First-principles data

Within rVV10, TiV2Se6 (space group C2/m, #12) is found to have a cell length a of 16.18 Å, a unit-cell parameter b of 3.459 Å, a c-axis lattice parameter of 7.476 Å, a ρ of 5.246 g cm⁻³, a mean nearest-neighbour distance of 2.517 Å and a lattice parameter β (conventional cell) of 109.3 deg. O substituting for C in Zr3AlC2 MAX phase (space group P63/mmc) (25% O) was studied in LDA, where its density of states within about 0.4 eV of the Fermi energy equals 0.391 states/eV per atom. The (110) surface of GaAlNP (space group Pmc2_1, #26) (9.1 Å slab) was studied in r²SCAN, where its surface energy equals 0.78 J/m². Within r²SCAN, Y4SnBi2 (space group I-42d, #122) is found to have a cell length a of 9.322 Å and a c-axis lattice parameter of 9.408 Å. A neutral In vacancy in MnIn2SnO6 (space group R-3) (30-atom cell, from the pure elements) was studied in GGA-PBEsol (remark: not the ground state), where its ΔEf equals 2.21 eV. Within r²SCAN, the (001) surface of Bi3GaO6 (space group P21/c) (12.2 Å film) (remark: doubtful: the cells may differ in a second way, such as a distortion that only some of them made, so their differences needn't come from the stated change) is found to have an IP of 4.86 eV. Te on the S site (site 2 of 3) in monoclinic digallium trisulfide (1 of 18 replaced) was studied in LDA (remark: doubtful: it includes the strain energy of another functional's geometry), where its substitution energy E_sub equals 1.20 eV. Within GGA-PBEsol, ScCr2Te4 (space group C2/m) is found to have a density of states within about 0.2 eV of the Fermi energy of 0.538 states/eV per atom, a spin polarisation of the electronic states near the Fermi level of 46.83 % and a highest spin magnetic moment among all atomic sites of 3.227 μ_B. La2Y6AgAu3 (space group I4mm) was studied in GGA-PBEsol, where its theoretical band-gap energy equals 0.00 eV. A neutral missing Ga atom in In9Ga2Sn (space group Pmmm, #47) (24-atom supercell, referenced to the pure elements) was studied in HSE (remark: doubtful: it includes the strain energy of another functional's geometry), where its ΔEf equals 0.07 eV. Within r²SCAN, LuPo (lutetium polonide) (space group Fm-3m, #225) is found to have a volume per atom of 29.9 Å^3/atom. When it is measured, the volume is 29.20 Å³/atom (diffraction). As on the Sb site in ordered AlP0.5Sb0.5 (space group I-42d, #122) (1 of 16 replaced) was studied in GW (G0W0 from r2SCAN), where its theoretical largest energy gap near the Fermi level equals 1.729 eV and its theoretical HOMO-LUMO energy gap ΔEHL equals 1.729 eV.